DFT results

Task: estimate the MACE-MPA-0+D3(BJ) (machine-learned potential) result for t-zirconium dioxide.
Answer: K0 190 GPa
As measured, ZrO2 (P21/c) has a bulk modulus of 187 GPa (single crystal, average of single-crystal elastic constants from Brillouin scattering).

Task: estimate the DFT-PBE result for TaWMo2P4 (Pmm2).
Answer: formation energy from the elements -0.7 eV per atom

Q: What does vdW-DF-cx give for SbVS4 (P-6m2) (spins ferromagnetic) (remark: doubtful: it includes the strain energy of another functional's geometry)?
A: The formation energy from the elements is -0.5 eV per atom.

Q: What does DFT-r2SCAN give for VSeO4 (P2_1/c) (alternating spin-up and spin-down (010) planes)?
A: The density is 4.157 g cm⁻³.

Q: What does GFN1-xTB (tight binding) give for wurtzite copper(I) chloride (biaxially strained by +1.5% in the (0001) plane)?
A: The lowest ω_opt(Γ) (< 0 if imaginary) is 50.21 1/cm.

Task: estimate the DFT-PBEsol result for L12 Ni3In.
Answer: net magnetic moment μ 0.2 μ_B/atom

Q: What does RPBE give for Li2NbBiO6 (R3)?
A: The hole effective mass mh* harmonically averaged over directions is 2.292 mₑ.

Q: What does HSE06@PBE give for K3TaNb2O9 (Cmmm) (biaxially strained by +1.6% in the (001) plane)?
A: The calculated smallest valence-to-conduction band gap at the same k-point is 3.690 eV.

Q: What does rigid-ion Morse (force field) give for SnGe2SiO8 (P-1) (biaxially strained by +1% in the (001) plane)?
A: The cell volume per atom is 10 Å³ per atom.

Q: What does PW91 give for TiRuP (P-62m) (at 2 GPa)?
A: The electronic density of states near the Fermi level (within about 0.2 eV) is 0.767 states/eV per atom.

Q: What does DFT-r2SCAN give for Heusler MnCo2Si?
A: The electronic density of states near the Fermi level (within about 0.2 eV) is 0.275 states/eV per atom, the average band velocity magnitude at EF is 5.768 10⁵ m/s, the spin polarization ratio near the Fermi energy is 99.75 % and the largest local magnetic moment (spin contribution) is 3.050 μ_B.
Experimentally, MnCo2Si (Fm-3m) has an ordered moment of 3.57 μB (Heusler, for Mn).

Task: estimate the PBEsol+D3(BJ) result for HgO (P63mc) (remark: doubtful: it relaxed to a cell whose proportions differ from the given one's by over 8%; without LO-TO splitting).
Answer: highest Γ-point phonon frequency 307 1/cm